Simulation summary

According to r2SCAN, strontium carbonate (SrCO3) in P63/m, no. 176 has a volume per atom of 16 Å3/atom. As measured, SrCO3 (Pnma) has a volume of 12.84 Å³/atom (diffraction).
According to r²SCAN+rVV10, NiFeAl2S5 in P2221, no. 17 has a volume per atom of 17 Å3/atom.
According to r²SCAN+D4, Bi4As2Te3 (0001) in P-3m1, no. 164 has a surface energy σ of 0.1 J/m2.
According to r2SCAN, MnAl2Sn in P4/nmm, no. 129 has a volume per atom of 17 Å3/atom.
According to r2SCAN, Mn2CoGa in P4/mmm has a volume per atom of 13 Å3/atom.
At the G0W0 from r²SCAN, before the exciton level, CaBe(CO3)2 in C2, no. 5 shows a calculated fundamental gap from G0W0 without electron–hole interaction of 8.97 eV.
At the r²SCAN+rVV10 level, NiMnS2 in Pmma shows a volume per atom of 15 Å3/atom.
According to r²SCAN+rVV10, Al2O2(CO3) in P21/c, no. 14 has a total magnetic moment per atom of 0.0 μB/atom.
At the r²SCAN+DMFT at 600 K with a fixed double counting level, VMn3C in Pm-3m, no. 221 (double counting: fixed, bands: r2scan, kelvin: 600) shows a minimum of the magnetic-ion character at the VBM and at the CBM (DMFT, 0 if gapless or if the gap is set by a wide band) of 0.00 %.
At the r2SCAN level, Hf3WN6 in R3 shows a formation enthalpy of -1.5 eV atom⁻¹.
At the r²SCAN+rVV10 level, Mg3O2(SeO3) in P21/c, no. 14 shows a density of 4.09 g/cm³, an energy relative to the most stable decomposition products of 74 meV per atom and an E_coh per atom of 4.78 eV atom⁻¹.
According to r²SCAN+U, Ni2InAlO5 in P21, no. 4 has a volume per atom of 11 Å3/atom.
At the HSE06 level, MgInAlSiAs4 in I-4 shows a formation enthalpy of -0.4 eV atom⁻¹.
According to r2SCAN, β-LiPb has a volume per atom of 22 Å3/atom. Experiment gives LiPb (Pm-3m) a volume of 21.84 Å³/atom (diffraction).
At the r²SCAN+rVV10 level, Rb2SrCdI6 in I4/m, no. 87 shows a volume per atom of 44 Å3/atom.
At the r²SCAN+rVV10 level, Ag4NiTe4 in R-3, no. 148 shows a total magnetic moment per atom of 0.0 μB/atom.
At the r²SCAN0 level, β-calcium tetraborate shows a total magnetic moment per atom of 0.0 μB/atom.
At the r2SCAN level, the (10-11) surface of B6Sb in R-3m shows a surface energy σ of 1.6 J/m2.
According to r²SCAN+rVV10, Bi3GaSe6 in Pnma, no. 62 has a density of 6.63 g/cm³, an energy relative to the most stable decomposition products of 45 meV per atom and an E_coh per atom of 3.15 eV atom⁻¹.
At the r²SCAN+rVV10 level, NbO(SeO3)F in R3, no. 146 shows a density of 3.36 g/cm³, an energy relative to the most stable decomposition products of 52 meV per atom and an E_coh per atom of 5.16 eV atom⁻¹.
According to r2SCAN, Ta4CuC in P2/m, no. 10 has a total magnetic moment per atom of 0.0 μB/atom.
At the r²SCAN+rVV10 level, ZnAl2SnO6 in Pna21, no. 33 shows a total magnetic moment per atom of 0.0 μB/atom.
According to r²SCAN+rVV10, GeSbAsSe5 in C2, no. 5 has a density of 5.07 g/cm³, an energy relative to the most stable decomposition products of 17 meV per atom and an E_coh per atom of 3.16 eV atom⁻¹.
According to HSE06, LiMgHfNbO6 in R3, no. 146 has a calculated electronic band gap of 5.4 eV.
According to r2SCAN, NbMn5Ru4 in Amm2, no. 38 (spin polarization neglected) has a calculated electronic band gap of 0.0 eV.
According to HSE06, AgScS2 in P3m1, no. 156 has a calculated lowest direct bandgap of 3.08 eV and a calculated band gap including spin-orbit coupling of 2.54 eV.
According to r²SCAN+rVV10, 1T-NiTe2 in P-3m1 has a calculated electronic band gap of 0.0 eV. Experiment gives it a band gap of 0 eV (a metal, no gap).
According to r²SCAN+rVV10, Cr3OsO6F2 in P2, no. 3 has a total magnetic moment per atom of 0.5 μB/atom.
According to r2SCAN, Ca2Mg3CdNiS7 in R3m, no. 160 has a volume per atom of 19 Å3/atom.
At the r2SCAN level, Li3WO4(OH) in P-1 shows a shear modulus G of 44 GPa and a modulus of elasticity in tension of 107 GPa.
According to r²SCAN+rVV10, Fr4SnTe4 (101) in P-421c, no. 114 has a valence band maximum below the vacuum level of 3.7 eV.
According to r2SCAN, AuAlSi2 in P21/m has a total magnetic moment per atom of 0.0 μB/atom.